* (010) orthorhombic ZrRuP surface, 7.7 Å film: GGA-PBEsol N(E) within ~0.2 eV of E_F 0.714 states/eV per atom
* (010) InGaAlN3 surface in Cm, #8, 6.5 Å film: PET-OMat-S (machine-learned potential) γ_surf 1.63 J/m2
* GeSb2Se2Te2, 2D sheet: rVV10 lattice parameter a 4.184 angstrom, thickness between the outermost atoms 11.00 angstrom
* linnaeite (Co3S4): GGA-PBEsol N(E) within ~0.4 eV of E_F 0.629 states/eV per atom
* BiSb5Te9 in Cm, #8: r2SCAN+D3(BJ) lattice parameter a 20.83 angstrom, cell parameter along the b axis 4.296 angstrom, unit-cell parameter c 14.35 angstrom, theoretical density 6.575 g/cc, average nearest-neighbor distance 3.031 angstrom, angle between the a and c axes of the conventional cell 129.3 °
* MoTe2, Bi on the Mo site in a sheet, 25% Bi: DFT-LDA N(E) within ~0.4 eV of E_F 0.439 states/eV per atom
* CoNiSi in F-43m, #216, neutral Ni vacancy, 24-atom cell: GGA-PBE N(E) within ~0.4 eV of E_F 1.068 states/eV per atom, spin polarization near E_F -19.71 %, total spin magnetic moment of the cell 3.002 Bohr magnetons, maximum spin magnetic moment on a single atom 0.858 Bohr magnetons
* (010) Ta2NbN3 surface in Amm2, #38, 7.3 Å film: GGA-PBE work function φ 4.33 eV
* InAl2P2As in P3m1, #156, neutral As vacancy, 24-atom cell, from the pure elements: rSCAN (remark: doubtful: it includes the strain energy of another functional's geometry) formation energy E_f 2.31 eV
* AlBSbP in I212121, #24: GGA-PBEsol E_mix (ref. AlBSb2 and AlBP2, both P-4m2) 21.96 meV/atom
* Mg2GeSnN4 in Pc, #7: PET-OMAD-S (machine-learned potential) volume 12.9 Å^3/atom
* (100) ordered Si0.5Ge0.5 surface in Pnma, #62, 9.8 Å film, hydrogen-capped: GGA-PBE E_vac − E_VBM 4.45 eV
* IrPtSi2 in Pmn21, #31: WC N(E) within ~0.4 eV of E_F 0.149 states/eV per atom
* CdAgAsO4 in Cmcm, #63: DFT-LDA heat of formation -1.08 eV per atom
* ordered Hf0.25Ti0.75O2 in C222, #21, F on the O site (site 1 of 3), 1 in 24: GGA-PBEsol (remark: doubtful) total spin magnetic moment of the cell 0.333 Bohr magnetons, maximum spin magnetic moment on a single atom 0.042 Bohr magnetons
* ordered MoSe0.5Te1.5 in P3m1, #156: r2SCAN0 calculated largest spacing between adjacent energy levels near the Fermi level 1.792 eV, calculated occupied-unoccupied gap 1.792 eV
* gamma-LiAlO2: MACE-MPA-0 (machine-learned potential) heat of formation -2.87 eV per atom [expt.: formation enthalpy = -1190 kJ/mol, or -3.08 eV/atom (298 K, Kubaschewski's thermochemical tables)]
* YLuV2O8 in I-4, #82: GGA-PBE longitudinal acoustic velocity (polycrystalline average) 6.212 km/s, transverse acoustic velocity v_T in polycrystalline form 3.192 km/s, Θ_D (elastic) 466.2 K
* TaSiC2 in P3m1, #156, Bi on the Si site, 1 in 9: GGA-PBEsol substitutional energy 2.96 eV
* NbMo2WTe8 in Pm, #6: PET-MAD-S 1.6 (machine-learned potential) (remark: doubtful: it includes the strain energy of another functional's geometry) heat of formation -0.27 eV per atom
* Nb2AlGa5 in Cmmm: MACE-MPA-0 (machine-learned potential) heat of formation -0.33 eV per atom
* Ga4Al3As7 in R3m, Sn substituting for Al (site 2 of 3), 1 in 9: r2SCAN+rVV10 (remark: doubtful: it includes the strain energy of another functional's geometry) substitutional energy 2.07 eV
* (001) FeTi2S4 surface in C2/m, #12, 15.2 Å film: vdW-DF-C09 N(E) within ~0.2 eV of E_F 0.490 states/eV per atom
* Na in Fm-3m, #225: r2SCAN+SOC N(E) within ~0.4 eV of E_F 0.488 states/eV per atom
* CuGaO2 in Pna21, neutral O vacancy (site 1 of 2), 32-atom cell, from the pure elements: MACE-MPA-0 (machine-learned potential) formation energy E_f 3.05 eV
* Ag4BrClI2 in I4mm, sheet, 1 layer: PBE+D3(BJ) calculated minimum direct band gap 1.890 eV
* vacancy-ordered double perovskite Rb2SnBr6: PET-OMAD-S (machine-learned potential) heat of formation -1.34 eV per atom
* wurtzite InP in P63mc, neutral P vacancy, 36-atom cell: TASK calculated largest spacing between adjacent energy levels near the Fermi level 0.904 eV, calculated occupied-unoccupied gap 0.000 eV [expt.: InP (P63mc): band gap = 1.42 eV (nanostructure, 300 K, photoluminescence)]
* (110) LiSi2N3 surface in Cmc21, #36, 9.2 Å film: GGA-PBEsol electron affinity χ 1.93 eV
* (110) Co2AgCu surface in P4mm, #99, 5.7 Å film: EAM (force field) γ_surf 1.48 J/m2
* Li4NF in I41/a, #88: GGA-PBEsol electron effective mass m* 0.49 m₀
* Si4Ge3C in P-43m, #215: PET-OMat-S (machine-learned potential) E_mix (ref. SiC and SiGe, both F-43m) 251.9 meV/atom